Compound & Symmetry & System & Theory & Remark & Result & measured \\
\hline
Mg2IrCu3 & R-3m & - & BEEF-vdW & - & volume 15 Å³/atom & - \\
Zr$_2$TiCu & No. 123 & - & GGA-PBEsol & - & resistivity times mean free path, ρλ (mean over directions) 13.61 10⁻¹⁶ Ω m²; resistivity times mean free path, ρλ (in the basal plane) 11.35 10⁻¹⁶ Ω m²; resistivity times mean free path, ρλ (along c) 22.67 10⁻¹⁶ Ω m²; Poisson's ratio (Hill average) 0.324; longitudinal speed of sound in a polycrystal 5.164 km/s; transverse speed of sound in a polycrystal 2.634 km/s & - \\
Pd$_2$PtCu & No. 123 & - & EAM (force field) & - & bulk modulus 179 GPa & - \\
ordered W$_{0.5}$Mo$_{0.5}$S$_{0.25}$Se$_{1.75}$ & No. 156 & - & rev-vdW-DF2 & doubtful: it includes the strain energy of another functional's geometry & energy of formation -0.7 eV/atom & - \\
CuSbSn & No. 216 & - & GGA-PBEsol & without LO-TO splitting & top optical phonon 117 cm-1 & - \\
D022 TaNi$_3$ & - & - & MACE-MPA-0 (machine-learned potential) & without LO-TO splitting & top optical phonon 226 cm-1 & - \\
ordered WSe$_{1.25}$Te$_{0.75}$ & No. 156 & uniaxial [1-100] strain of +2% & r2SCAN+rVV10 & - & mean transverse strain -0.360 % & - \\
Cs$_2$Hg$_3$Zr$_2$S$_8$ & No. 2 & - & r²SCAN & - & volume 30 Å³/atom & - \\
TaNbCN & P63mc & - & r2SCAN+SOC & - & energy of formation -0.9 eV/atom & - \\
RbSe & P-6m2 & - & r²SCAN & - & lattice constant a 5.490 Å; lattice constant c 6.011 Å; density 3.480 g/cm³; mean distance to the nearest neighbour 2.976 Å & - \\
Ti$_3$O & No. 63 & - & HSE & - & density of states within about 0.2 eV of the Fermi level 0.388 states/eV per atom & - \\
RbBiSe$_2$ & No. 166 & - & LDA (VWN) & doubtful & hole mass (harmonic mean over directions) 0.722 m_e & - \\
pyrite-type silica & - & - & SCAN & - & volume 7 Å³/atom & SiO2 (P3221): volume 12.55 Å³/atom (diffraction) \\
CuAu-I ordered In$_{0.5}$Ga$_{0.5}$As & - & - & TASK & - & calculated band gap 0.9 eV & In0.5Ga0.5As (alloy, F-43m): band gap 0.72 eV (polycrystal, 300 K, direct, n = 5e16 to 2.5e18 cm-3, photoconductivity) \\
Mg2BeHgZn2S6 & C2 & - & optPBE-vdW & - & mean electron mass 0.22 m_e & - \\
Si2Al & P4/mmm & - & HSE & - & density of states within about 0.2 eV of the Fermi level 0.351 states/eV per atom; mean Fermi velocity 9.953 10⁵ m/s & - \\
SrCa$_2$LaNi & No. 123 & -0.75% biaxial strain parallel to (100) & SevenNet-l3i5 (machine-learned potential) & - & energy relative to the unstrained cell 0.720 meV/atom; mean in-plane stress, positive in tension -0.428 GPa & - \\
rock-salt MgSe & Fm-3m & - & GGA-PBEsol & - & mean electronic relative permittivity 6.686; long-wavelength refractive index (mean over directions) 2.586; birefringence (extraordinary less ordinary index) 0.000 & electronic permittivity 5.95 (rock-salt), refractive index 2.44 (rock salt, at 589 nm) \\
Na$_3$ClF$_2$ & No. 164 & - & r²SCAN & without LO-TO splitting & top optical phonon 327 cm-1 & - \\
Ti$_4$WPd$_3$ & No. 123 & - & PET-MAD-S 1.6 (machine-learned potential) & - & energy of formation -0.4 eV/atom & - \\
Co4PtNi & P6/mmm & at 3 GPa & HSE & - & volume 12 Å³/atom & - \\
BaSiP$_2$O$_8$ & No. 12 & - & BEEF-vdW & - & energy of formation -2.6 eV/atom & - \\
ordered HfGeSe$_{0.5}$S$_{0.5}$ & No. 99 & - & GGA-PBEsol & - & bulk modulus 130 GPa & - \\
Pb4GeSn3 & Cmm2 & +2.4% uniaxial strain along [001] & HSE & - & density of states within about 0.2 eV of the Fermi level 0.126 states/eV per atom; energy relative to the unstrained cell 2.247 meV/atom; uniaxial stress, positive in tension 0.791 GPa & - \\